With DFT (PBEsol), we obtain for intermetallic LaPd₅ (P6/mmm) a volume per atom of 17.9 Å3/atom. Experiment gives it a volume of 17.97 Å³/atom (diffraction). Calculations on silver bismuth sulphide (P3₁21) with r2SCAN+rVV10 yield a volume per atom of 22.6 Å3/atom. Experiment gives AgBiS2 (P-3m1) a volume of 22.79 Å³/atom (diffraction). Calculations on Hf₂Hg₃N (hafnium mercury nitride) (P3̄m1) with r2SCAN meta-GGA yield a volume per atom of 18.6 Å3/atom. With r2SCAN+rVV10, we obtain for Rb2Ta3Ru8In2Sn5 (P4/mmm) a volume per atom of 18.8 Å3/atom. With r2SCAN+U, we obtain for VP₂O₆ (C2/c) a volume per atom of 12.3 Å3/atom. Calculations on intermetallic V₃Pd₂₅In₄ (Fm3̄m) with r2SCAN meta-GGA yield a volume per atom of 15.3 Å3/atom. Calculations on ZrTa₂O₇ (zirconium tantalum oxide) (Cm) with r2SCAN meta-GGA yield a volume per atom of 14.2 Å3/atom. With r2SCAN meta-GGA, we obtain for Sr₁₂O₁₁ (strontium oxide) (P2/m) a volume per atom of 18.2 Å3/atom. Calculations on Ti3C2N (P-3m1) with r2SCAN meta-GGA yield a volume per atom of 10.0 Å3/atom. Calculations on GaCrSiO₅ (Pnnm) with r2SCAN meta-GGA yield a volume per atom of 11.5 Å3/atom. Calculations on InGa₂S₄ (indium gallium sulfide) (P1) with r2SCAN+rVV10 yield a volume per atom of 23.5 Å3/atom. With r2SCAN meta-GGA, we obtain for Sc2AsS (P63/mmc) a volume per atom of 19.4 Å3/atom. With HSE06 hybrid DFT, we obtain for SrCaTiGeO₆ (I4̄) a volume per atom of 11.1 Å3/atom. Calculations on GdGe₃₉AsSe₃₂S₇ (P1) with r2SCAN meta-GGA yield a volume per atom of 24.7 Å3/atom. Calculations on LiP3H2 (Cc) with r2SCAN meta-GGA yield a volume per atom of 17.0 Å3/atom. With r2SCAN meta-GGA, we obtain for ScCoGa (Pnma) a volume per atom of 15.8 Å3/atom.